DFT results

In the lab, unstrained Co (P63/mmc) shows a volume of 11.08 Å³/atom (diffraction). With PET-OMat-S (machine-learned potential), we obtain for hcp Co ((0001) plane strained biaxially by +1.6%) a V/N of 11.0 A^3/atom.